First-principles data

Crystal & Symmetry & Case & Method & Remark & Result & measured \\
\hline
ordered AlP$_{0.75}$Sb$_{0.25}$ & Amm2 & -3.6% uniaxial strain along [100], other dimensions held & DFT-HSE06 & - & calculated band gap 0.51 eV & - \\
Zn$_8$AgAu & P2/m & - & DFT-r2SCAN & without LO-TO splitting & top zone-centre optical mode 206 1/cm & - \\
LaCu$_4$In & F-43m & - & DFT-HSE06 & - & calculated band gap 0.33 eV & - \\
WC-type NbN & - & -1% uniaxial strain along [11-20] & AM05 & - & density of states N(E) averaged over approximately E$_F$ ± 0.2 eV 0.121 states/eV per atom; energy difference ΔE with respect to the unstrained lattice 1.707 meV per atom; uniaxial stress (tension positive) -5.390 GPa & - \\
Sr$_2$MnO$_2$F$_2$ & I4/mmm & - & DFT-PBEsol & not the ground state & B$_0$ 99 GPa & - \\
CsBi$_2$F$_7$ & Cmmm & +1.5% uniaxial strain along [001], other dimensions held & DD-RSH-CAM & - & calculated band gap 7.11 eV & - \\
Cu2InBTe4 & I-4 & - & PET-MAD-S 1.6 (machine-learned potential) & - & B$_0$ 57 GPa & - \\
WMoTiC$_3$ & P-6 & - & HISS & - & lowest q = 0 optical phonon frequency ν$_{opt}$ (minus sign if imaginary) 152.0 1/cm & - \\
PtPd$_3$ & Pm-3m & on the lattice of PtNi3 & DFT-r2SCAN & without LO-TO splitting & top zone-centre optical mode 358 1/cm & - \\
NaLa$_2$TlTe$_4$ & P2/m & - & DFT-HSE06 & without LO-TO splitting & top zone-centre optical mode 147 1/cm & - \\
MgHg5Se4Te2 & P3m1 & - & DFT-r2SCAN & without LO-TO splitting & top zone-centre optical mode 245 1/cm & - \\
Ga$_2$S$_2$Te & I4$_1$md & - & DFT-r2SCAN & - & a 7.139 angstrom; length of lattice vector c 10.23 angstrom; theoretical density 4.220 g/cm³; mean distance to the closest neighbouring atom 2.350 angstrom; distance from tellurium to the closest atom in its first coordination shell 2.561 angstrom; distance from tellurium to the furthest atom in its first coordination sphere 2.561 angstrom & - \\
SrNiMnZn & R3m & - & MACE-MPA-0 (machine-learned potential) & - & B$_0$ 52 GPa & - \\
WIr$_5$Al$_4$ & P4/mmm & - & DFT-HSE06 & - & average volume per atom 13.5 A^3/atom & - \\
NiAl$_2$ & Immm & - & DFT-PBEsol & - & average volume per atom 14.1 A^3/atom & - \\
InGa$_2$N$_2$As & Imm2 & - & DFT-r2SCAN & - & density of states N(E) averaged over approximately E$_F$ ± 0.2 eV 0.103 states/eV per atom & - \\
CsK$_2$F$_3$ & P-3m1 & - & DFT-HSE06 & - & theoretical density 3.373 g/cm³; mean distance to the closest neighbouring atom 2.768 angstrom; a 3.952 angstrom; length of lattice vector c 9.759 angstrom; avg. NN distance at the F site (6 neighbors) 2.806 angstrom & - \\
CoGe$_2$ & I4/mcm & - & DFT-HSE06 & - & density of states N(E) averaged over approximately E$_F$ ± 0.4 eV 0.282 states/eV per atom & - \\
ordered Ge$_{0.5}$Si$_{0.5}$O$_2$ & Cmmm & +1.6% biaxial strain in the (010) plane & DFT-HSE06 & - & calculated band gap 4.82 eV & - \\
AlB3As2P2 & Fmm2 & - & HISS & - & hole conductivity effective mass (directional harmonic mean) 0.253 m_e; G$_{VRH}$ 111.9 GPa; VRH Young's modulus 264.4 GPa; maximum zone-centre phonon frequency ω$_{max}$ of the modelled cell 745.0 1/cm; mixing energy relative to B$_2$AsP and Al$_2$AsP in the P-4m2 structure 203.0 meV per atom; Poisson's ratio (Hill) 0.182 & - \\
LiO & P42/mnm & -1.6% uniaxial strain along [100] & PET-OMat-S (machine-learned potential) & - & average volume per atom 9.9 A^3/atom & unstrained LiO (P63/mmc): volume 8.37 Å³/atom (diffraction) \\
NbZr$_5$C$_6$ & P-3m1 & - & DFT-r2SCAN & - & lowest q = 0 optical phonon frequency ν$_{opt}$ (minus sign if imaginary) 91.58 1/cm & - \\
InHf$_2$Ti & P4/mmm & - & DFT-HSE06 & - & B$_0$ 108 GPa & - \\
VPdPt$_2$ & P4/mmm & - & DFT-PBEsol & - & density of states N(E) averaged over approximately E$_F$ ± 0.4 eV 1.014 states/eV per atom; spin polarisation near the Fermi level 67.69 %; maximum zone-centre phonon frequency ω$_{max}$ of the modelled cell 236.0 1/cm; largest on-site spin moment 1.342 μB; mixing energy relative to VPt$_3$ and VPd$_3$ in the Pm-3m structure -16.23 meV per atom & - \\